Simulation summary

SrLaPd4As4 (space group C2/m), (010) surface plane, 6.5 Å film / GGA-PBEsol / work function 3.95 eV
Cs3BrI2 (space group P4/mmm), (110) surface plane, 9.4 Å film / SevenNet-0+D3(BJ) (machine-learned potential) / surface energy 0.16 J/m2
ScInN2 (space group P4/mmm) / GGA-PBEsol / elastic constant C33 310.0 GPa / elastic constant C44 129.9 GPa / Poisson's ratio (Hill average) 0.242 / longitudinal speed of sound in a polycrystal 7.370 km/s / transverse speed of sound in a polycrystal 4.298 km/s / elastic Debye temperature 621.6 K
L12 ZrIr3 (space group Pm-3m), (111) surface plane, 13.8 Å film / GGA-PBEsol / density of states within about 0.2 eV of the Fermi level 0.966 states/eV per atom
TaNb3S8, 2D slab / GGA-PBEsol / formation energy -1.12 eV/atom
ZrSnS4, film with its surfaces parallel to the (110) planes, about 8 Å thick ({100} on the underlying cubic axes) / HSE06@PBE / theoretical smallest direct gap 1.879 eV
LaIrSi3 (space group I4mm), neutral iridium vacancy defect, 25-atom cell / r2SCAN+SOC / density of states within about 0.4 eV of the Fermi level 0.319 states/eV per atom
ZrTiN2 (space group R-3m), (11-20) surface plane, 6.2 Å film / r²SCAN / mean distance to the nearest neighbour 2.040 Å / distance between the film's outermost nuclei 4.605 Å / shortest distance between two atoms 1.961 Å
CuPt-ordered GaAlAs2 (space group R3m), (11-20) surface plane, 8.1 Å film / r²SCAN (remark: doubtful: it includes the strain energy of another functional's geometry) / surface energy 0.78 J/m2
4H-SnS2, 2D slab, 1 layer / HSE06@PBE / theoretical band gap 2.39 eV [measured: bulk SnS2 (4-layer polytype, P63mc): band gap = 2.22 eV (optical absorption)]
Ca3MnO4 (space group C2/m) / GGA-PBEsol / shortest distance between two atoms 2.275 Å
AgCuAl2 (space group Imm2), (100) surface plane, 8.7 Å film / r²SCAN / work function 4.16 eV
Ti2SiGe (space group Pmmm), arsenic at the germanium position, 1 in 8 / GGA-PBEsol / substitution energy -0.24 eV
Pb2SeS (space group P4/mmm) / GGA-PBEsol / shear modulus (Hill average) 30.16 GPa / Young's modulus (Hill average) 76.17 GPa / energy of mixing from PbSe and PbS in the Fm-3m structure 13.05 meV/atom / Poisson's ratio (Hill average) 0.263 / longitudinal speed of sound in a polycrystal 3.491 km/s / transverse speed of sound in a polycrystal 1.980 km/s
Pb2WO5 (space group C2/m) / GGA-PBE / density 7.485 g/cm³ / mean distance to the nearest neighbour 2.004 Å / lattice constant a 14.41 Å / lattice constant b 5.961 Å / lattice constant c 7.540 Å / β of the conventional cell 111.7 ° [measured: a = 14.213, b = 5.801, c = 7.348 Å (single crystal, 297 K, single-crystal X-ray diffraction, on the paper's own axes)]
AgAl3, film with its surfaces parallel to the (100) planes, about 10 Å thick ({111} on the underlying cubic axes), with Sn for the outermost Al / WC (remark: doubtful) / density of states within about 0.2 eV of the Fermi level 0.398 states/eV per atom
layered hexagonal AlN (space group P63/mmc), (11-20) surface, 5.0 Å film / DFT-LDA (remark: doubtful: it includes the strain energy of another functional's geometry) / surface energy 2.38 J/m2
RuGe (space group Pm-3m), (110) surface plane, 4.2 Å film / r2SCAN+rVV10 (remark: doubtful: it includes the strain energy of another functional's geometry) / surface energy 1.76 J/m2
Ba4FeNiO8 (space group Pc), neutral oxygen vacancy defect (site 8 of 8), 28-atom cell, from the pure elements / GGA-PBEsol (remark: doubtful: it includes the strain energy of another functional's geometry) / formation energy 1.94 eV
rutile GeO2, phosphorus at the oxygen position, 1 in 16 / GGA-PBEsol / net spin moment of the cell 0.968 μB / largest spin moment on one atom 0.384 μB
rutile MgF2, (110) surface plane, 6.5 Å film / GGA-PBE / ionization potential 9.11 eV
Sb2Se3, neutral Sb vacancy (3-fold site) in a sheet, 30-atom cell / r²SCAN (remark: doubtful) / work function 5.42 eV
Ga2SeS, 2D slab / PBE+D4 / electron affinity 3.99 eV
VTaC2 (space group R-3m), neutral V vacancy, 28-atom cell / r2SCAN+rVV10 / density of states within about 0.4 eV of the Fermi level 0.358 states/eV per atom